Computed values

| crystal | space group | case | measured | theory | remark | result |
|---|---|---|---|---|---|---|
| Bi10Mo3O24 | C2, #5 | Sn-for-Bi substitution, 4c position, (x, y, z) = (0.24, 0.48, 0.81), growth chemical potentials minimizing the defect's E_form | - | r2SCAN with HSE06 band edges | - | formation energy in the +1 charge state with the Fermi level at the valence band maximum -0.81 eV |
| HfMnGe | P-62m, #189 | - | - | r2SCAN meta-GGA | - | Curie temperature T_C 367 K; magnetic ordering temperature in the mean-field approximation 767 K; paramagnetic Curie–Weiss temperature 767 K; energy width of the spin-wave spectrum 298 meV |
| Nb3Fe8Rh | P3m1, #156 | - | - | r2SCAN with spin–orbit coupling | - | Rh orbital moment for magnetization along the c axis 0.078 μB |
| TlAuUS3 | Cmcm, #63 | - | - | r2SCAN+rVV10 | - | gold electric field gradient (V_zz) -37.2 ×10²¹ V/m²; EFG asymmetry parameter η at the Au site 0.25; Au quadrupolar coupling constant C_Q (absolute value) 492 MHz; Au NQR frequency ν_NQR (highest line) 249 MHz |
| K3WO(SH)S3 | Pmn21 | - | - | r2SCAN+rVV10 and r2SCAN | - | e⁻ polaron eff. mass 9.9 m0 |
| PKU-5 (Al4B6O15) | - | Ni on Al's site, site 3a at 0 0 0, in the growth that favours it most | - | r2SCAN with HSE06 band edges | - | formation energy in the +1 charge state with the Fermi level at the valence band maximum -0.65 eV; formation energy in the 0 charge state with the Fermi level at the valence band maximum 0.88 eV |
| CaAl4Si2O10(OH)2 | Cc, #9 | conduction-band electrons | - | r2SCAN with spin–orbit coupling | - | Seebeck coefficient S at T = 600 K and doping concentration 1e+18 cm⁻³ -477 μV K⁻¹; Seebeck coefficient S at T = 600 K and doping concentration 1e+19 cm⁻³ -282 μV K⁻¹; Seebeck coefficient S at T = 600 K and doping concentration 1e+20 cm⁻³ -111 μV K⁻¹ |
| Fe2TiSi | Fm-3m, #225 | - | Fe2TiSi (full Heusler L2_1, Fm-3m): band gap 0.4 eV (film, 300 K, optical absorption) | GW (G₀W₀@r2SCAN) | - | calculated VBM–CBM gap 0.71 eV |
| La2Ti2O7 | P21 | La on Ti's site, site 2a at 0.47 0.09 0.38, in the growth that favours it most | - | r2SCAN with HSE06 band edges | further charges may be stable | formation energy in the +1 charge state with the Fermi level at the valence band maximum 0.76 eV |
| Mn2PtS6 | C2/m, #12 | - | - | r2SCAN with spin–orbit coupling | - | orbital magnetic moment of manganese with spins along the b axis 0.001 μB; m_orb(Mn) for M ∥ [0.64 0 1] 0.007 μB |
| K5AuO2I2 | Pbam, #55 | - | - | r2SCAN+rVV10 | - | gold electric field gradient (V_zz) -55.0 ×10²¹ V/m²; EFG asymmetry parameter η at the Au site 0.12; Au quadrupolar coupling constant C_Q (absolute value) 727 MHz; Au NQR frequency ν_NQR (highest line) 365 MHz |
| LaNiIr | Imma, #74 | - | - | r2SCAN meta-GGA | - | lanthanum electric field gradient (V_zz) -1.27 ×10²¹ V/m²; EFG asymmetry parameter η at the La site 0.22; La quadrupolar coupling constant C_Q (absolute value) 6.33 MHz; La NQR frequency ν_NQR (highest line) 1.35 MHz |
| TiN(001) deposited on VB(101) | - | - | - | r2SCAN+rVV10 | the work of adhesion missed its lab check | wetting angle 0 deg |
| Sr2AlWO6 | I4/mmm, #139 | - | - | r2SCAN+U | - | root-mean-square displacement of Sr along one axis at 298 K 0.078 Å; root-mean-square displacement of Al along one axis at 298 K 0.058 Å; root-mean-square displacement of W along one axis at 298 K 0.049 Å; root-mean-square displacement of O along one axis at 298 K 0.085 Å |
| Sr2Ir4ZnGa3 | P-4m2 | - | - | r2SCAN meta-GGA | - | EFG asymmetry parameter η at the Sr site 0.12 |
| Ni15IrGe4 | P4/mmm, #123 | - | - | r2SCAN meta-GGA | - | iridium electric field gradient (V_zz) -5.48 ×10²¹ V/m²; EFG asymmetry parameter η at the Ir site 0.00; Ir quadrupolar coupling constant C_Q (absolute value) 108 MHz; Ir NQR frequency ν_NQR (highest line) 54.1 MHz |
| ZnSnAs2(100) (I-42d) with a GaAs(100) (F-43m) overlayer, lattice match 3 | - | - | - | r2SCAN+rVV10 with HSE06 band edges | not checked against measurements | E_v(GaAs) - E_v(ZnSnAs2) -0.13 eV; E_c(GaAs) - E_c(ZnSnAs2) 0.53 eV |
| Y2AgAu | P4/mmm | - | - | r2SCAN meta-GGA | - | Au quadrupolar coupling constant C_Q (absolute value) 72.5 MHz; Au NQR frequency ν_NQR (highest line) 36.2 MHz |
| NiIr | P4/mmm, #123 | - | - | r2SCAN meta-GGA | - | Ir quadrupolar coupling constant C_Q (absolute value) 139 MHz; Ir NQR frequency ν_NQR (highest line) 69.7 MHz |
| NbNi14Al | P4/mmm, #123 | - | - | r2SCAN with spin–orbit coupling | - | magnetic anisotropy constant K 0.64 MJ/m³; magnetic anisotropy energy (MAE) 0.18 meV per magnetic atom; μ₀H_K 3.8 T; magnetic hardness parameter √(K/(μ₀M_s²)) 2.13; theoretical maximum energy product 35 kJ/m³ |
| YBiCr2O6 | R3, #146 | - | - | r2SCAN meta-GGA | - | Curie temperature T_C 95 K; magnetic ordering temperature in the mean-field approximation 141 K; paramagnetic Curie–Weiss temperature -149 K; energy width of the spin-wave spectrum 26 meV |
| Ti3Te4 | C2/m, #12 | - | - | r2SCAN meta-GGA | - | plasma energy ħω_p 1.27 eV; v_F,rms 1.57 ×10⁵ m/s; ρ_0λ product 53.5 ×10⁻¹⁶ Ω m²; lowest Drude plasma frequency 0.75 eV; largest principal plasma frequency 1.68 eV; figure of merit ρλ along the optimal transport axis 35.2 ×10⁻¹⁶ Ω m² |
| EuCdP2O7 | P-1, #2 | - | - | r2SCAN meta-GGA | - | Eu 4f orbital occupancy per atom 6.9 |
| MgVO3 | P-1, #2 | - | - | r2SCAN+U | - | energy separation to the next valence band of the same spin 0.00 eV |
| C10H12O14Y2 | P-1, #2 | conduction-band electrons | - | HSE06 with spin–orbit coupling | The electrons are so heavy that they may hop rather than move in bands, which the calculation assumes | Seebeck coefficient S at T = 900 K and doping concentration 1e+21 cm⁻³ -134 μV K⁻¹ |
| NiC2N4H2 | Pnnm, #58 | at a temperature of 300 K | - | r2SCAN meta-GGA | - | a-axis κ_ph within one 100 nm crystallite 4.1 W m⁻¹ K⁻¹; lattice thermal conductivity along the b axis within a single 100 nm grain 6.1 W m⁻¹ K⁻¹; single-grain lattice thermal conductivity κ_l (c axis, 100 nm grain) 9.5 W m⁻¹ K⁻¹ |
| Zr2Fe7 | C2/m, #12 | - | - | r2SCAN meta-GGA | - | bulk modulus B_0 141 GPa |
| Cu2MgSiSe4 | Pmn21 | - | - | r2SCAN meta-GGA | - | hole polaron effective mass 0.88 m0 |
| Sr2Ag4SbAs3 | P-4m2 | - | - | r2SCAN meta-GGA | - | universal anisotropy factor A_U 1.4 |
| Co2AlSi2(0001) (P-3m1) on a Si(111) (Fd-3m) substrate | - | - | - | r2SCAN+rVV10 | this method failed a lab check: work of separation | work of separation per unit area 2.65 J m-2 |
| TlFeSe2 | C2/m, #12 | - | - | r2SCAN with spin–orbit coupling | - | m_orb(Fe) for M ∥ [−0.13 0 1] 0.077 μB; m_orb(Fe) for M ∥ [0.93 0 1] 0.072 μB |
| Mg8Cu2Au | C2/m | 197Au Mössbauer spectrum | - | r2SCAN meta-GGA | - | Au quadrupole splitting -0.91 mm/s; gold electric field gradient (V_zz) -7.70 ×10²¹ V/m²; EFG asymmetry parameter η at the Au site 0.85 |